First-principles data

DFT (r2SCAN) predicts that LiS<sub>8</sub> (Cm) (under 1.5 GPa pressure) has a cell parameter a of 10.12 angstrom, a cell parameter along the b axis of 7.562 angstrom, a c of 6.126 angstrom, a density of 2.343 g/cm³, a mean nearest-neighbour (NN) spacing of 1.957 angstrom and a minimum first-shell distance around S of 1.875 angstrom.
DFT (r2SCAN) gives MnCo<sub>7</sub> (P4/mmm) a formation energy per atom of 0.04 eV/atom.
HSE06+D3 gives CO<sub>2</sub> (R-3c) (under 4 GPa pressure) a calculated lowest direct band-gap energy E<sub>dir</sub> of 8.821 eV.
SevenNet-0 (machine-learned potential) gives CaPdGa<sub>2</sub>Ge (I4mm) a volume per atom of 19.8 Å³/atom.
hybrid DFT (HSE06) predicts that Ac<sub>2</sub>HfN<sub>2</sub>S<sub>2</sub> (I4/mmm) has a calculated lowest direct band-gap energy E<sub>dir</sub> of 2.047 eV and a directional harmonic mean hole mass ⟨1/m<sub>h</sub>*⟩⁻¹ of 0.376 mₑ.
r2SCAN+D3(BJ) predicts that C8H2Cl4O4 (C2/m) (remark: doubtful) has an average electron effective mass of 2.25 mₑ.
DFT (r2SCAN) predicts that BaLuAgS3 (Cmcm) (-0.5% biaxial strain in the (001) plane) has a cell parameter a of 4.059 angstrom, a cell parameter along the b axis of 13.62 angstrom, a c of 10.25 angstrom, a density of 6.051 g/cm³, a mean nearest-neighbour (NN) spacing of 2.635 angstrom and a minimum first-shell distance around Ag of 2.480 angstrom.
MS1 predicts that Pd<sub>5</sub>S<sub>5</sub>O<sub>3</sub> (Cm) has a calculated bandgap of 0.00 eV.
DFT (PBEsol) gives Co<sub>3</sub>Pt (P-6m2) (remark: doubtful) a magnetocrystalline anisotropy energy (MAE, easy axis positive) of 0.234 meV atom⁻¹ and a magnetocrystalline anisotropy energy per unit volume (positive values favor an easy axis) of 3.160 MJ/m³. Experiment gives Co3Pt (phase not stated) a magnetic anisotropy constant of 2 MJ/m³ (298 K).
DFT (r2SCAN) gives trigonal Te a calculated bandgap of 0.48 eV. When Te (P3121) is measured, the band gap is 0.33 eV (0 K).
rMS-RPBEl gives CoIn<sub>2</sub>PbO<sub>6</sub> (R3) a magnetization M of 0.30 μB per atom.
EAM (force field) predicts that Ti2TaMo5 (P4/mmm) has a transverse sound velocity v<sub>t</sub> of the polycrystalline aggregate of 3.132 km/s and an elastic Debye temperature θ<sub>D</sub> of 411.5 K.
HSEsol predicts that Fe<sub>9</sub>Co<sub>2</sub>Pd (P4/mmm) has a calculated bandgap of 0.00 eV.
MACE-MPA-0 (machine-learned potential) gives Hg<sub>3</sub>ZnS<sub>3</sub>Te (Pm) a softest optical mode frequency at q = 0 (negative if unstable) of 19.36 cm⁻¹.
DFT (r2SCAN) gives SnSi6CGe6 (Cm) a formation energy per atom of 0.16 eV/atom.
hybrid DFT (HSE06) gives AlSe (Fm-3m) a volume per atom of 20.0 Å³/atom.
DFT (PBEsol) predicts that GdS<sub>2</sub> (P2<sub>1</sub>/c) has a calculated bandgap of 0.00 eV.
r2SCAN+D3(BJ) gives C10H10Cl4N2Pt (C2/m) (at 2 GPa) a cell parameter a of 9.738 angstrom, a cell parameter along the b axis of 11.46 angstrom, a c of 6.637 angstrom, a density of 2.886 g/cm³, a mean nearest-neighbour (NN) spacing of 1.321 angstrom and a minimum first-shell distance around Cl of 2.298 angstrom. Measurements on C10H10Cl4N2Pt (C2/m) find b = 11.695 Å (single crystal, 173 K, single-crystal X-ray diffraction, on the paper's own axes).
DFT (r2SCAN) gives HfCuCd (P-62m) (at the lattice parameters of HfCuZn) a mean nearest-neighbour (NN) spacing of 2.573 angstrom and an average nearest-neighbor distance at the 12-coordinate Cd site of 2.827 angstrom.
SevenNet-0 (machine-learned potential) predicts that Y<sub>4</sub>N<sub>3</sub> (R-3m) (under 4 GPa pressure) has a volume per atom of 17.3 Å³/atom.
DFT (r2SCAN) predicts that CoNi<sub>5</sub>Al (I4mm) (at the lattice parameters of CoCu<sub>5</sub>Al) has a magnetization M of 0.67 μB per atom.
HSE06+D3(BJ) predicts that SiAs (R3m) (at the lattice parameters of SiP) (remark: doubtful: the gap is so narrow that the bands may be crossed or inverted) has a calculated bandgap of 0.14 eV. Measurements on unstrained SiAs (C2/m) find a band gap of 1.45 eV (powder, diffuse reflectance).
DFT (r2SCAN) predicts that Nb<sub>10</sub>Ga<sub>7</sub> (P-31m) has a formation energy per atom of -0.40 eV/atom.
PET-OMat-S (machine-learned potential) gives ThMn12-type LaFe<sub>12</sub> a compression modulus of 79 GPa.
DFT (PBEsol) gives BeHgSnSe<sub>4</sub> (I-4) a softest optical mode frequency at q = 0 (negative if unstable) of 48.92 cm⁻¹.
rev-vdW-DF2 gives W<sub>4</sub>Se<sub>5</sub>S<sub>3</sub> (Cm) (remark: doubtful) an average electron effective mass of 0.50 mₑ.
SevenNet-l3i5 (machine-learned potential) predicts that BiVF6 (R-3) has a volume per atom of 17.6 Å³/atom.
r2SCAN+rVV10 gives ZnSnSSe (P6<sub>3</sub>mc) a cell parameter a of 3.926 angstrom, a c of 15.67 angstrom, a density of 4.686 g/cm³, a mean nearest-neighbour (NN) spacing of 2.489 angstrom, a minimum first-shell distance around Sn of 2.618 angstrom and a maximum first-shell bond length around tin of 2.794 angstrom.
DFT (LDA) predicts that C<sub>8</sub>H<sub>4</sub>N<sub>2</sub>S<sub>2</sub> (P2<sub>1</sub>/c) (under 1.5 GPa pressure) has a calculated bandgap of 2.79 eV.
hybrid DFT (HSE06) predicts that Ba<sub>3</sub>C (Cmme) (at the lattice parameters of Ba<sub>3</sub>O) has a density of states within about 0.2 eV of the Fermi energy of 0.889 states/eV per atom.
GAM gives HfCuSiP (P4/nmm) a compression modulus of 163 GPa.
PET-OMat-S (machine-learned potential) predicts that Li<sub>2</sub>LaNi (Cmcm) (remark: doubtful: it relaxed to a cell whose proportions differ from the given one's by over 8%; without LO-TO splitting) has an ω<sub>max</sub>(Γ) of 372 cm⁻¹.